Q: What does r²SCAN give for eta-AuSn4 (Ccce, #68) (+1.5% equibiaxial strain in (010))?
A: The maximum first-shell Sn–neighbour separation r_max is 3.074 Å and the lattice strain perpendicular to the (010) planes is -1.947 %.

Q: What does PET-OMAD-S (machine-learned potential) give for La2CuAl (P4/mmm, #123) (-1.5% axial strain in the [001] direction) (remark: doubtful: it relaxed to a cell whose proportions differ from the given one's by over 8%)?
A: The E_strain is 0.442 meV per atom and the uniaxial stress σ (positive in tension) is -0.404 GPa.

Task: estimate the revPBE result for KInSTe (Pmm2, #25).
Answer: N(E) within ~0.2 eV of E_F 0.070 states/eV per atom

Task: estimate the WC result for SrHfP2 (R-3m) (at 0.5 GPa).
Answer: N(E) within ~0.2 eV of E_F 0.154 states/eV per atom and ⟨v_F⟩ 5.970 10⁵ m/s

Q: What does rev-vdW-DF2 give for Hf2S2SeTe (P3m1, #156) (-1.2% equibiaxial strain in (0001))?
A: The calculated band gap is 0.00 eV.

Q: What does PBE+U give for SrMn3Fe4O12 (Immm)?
A: The largest on-site spin moment is 4.210 μB.

Task: estimate the PET-OMAD-S (machine-learned potential) result for B19 WIr.
Answer: mean atomic volume 14.7 Å³ per atom
Measurements on WIr (Pmma) find a volume of 14.78 Å³/atom (diffraction).

Task: estimate the GGA-PBEsol result for NbNi (P-6m2, #187).
Answer: enthalpy of formation 0.06 eV/atom
When Nb6.5Ni6.5 (alloy, R-3m) is measured, the formation enthalpy is -293.8 kJ/mol (calorimetry).

Q: What does PET-MAD-S 1.6+D3(BJ) (machine-learned potential) give for Sb2Se2Te (R3m, #160) (-1% equibiaxial strain in (0001))?
A: The E_strain is 1.297 meV per atom and the mean in-plane stress σ_∥ (positive = tensile) is -0.728 GPa.

Task: estimate the GGA-PBE result for LiAg3Cl2Br2 (P4mm, #99).
Answer: enthalpy of formation -0.74 eV/atom

Q: What does GGA-PBE give for TaNbSe5 (Cm, #8)?
A: The enthalpy of formation is -0.47 eV/atom.

Q: What does PET-OMat-S (machine-learned potential) give for HfVO4 (Cm, #8)?
A: The incompressibility is 137 GPa.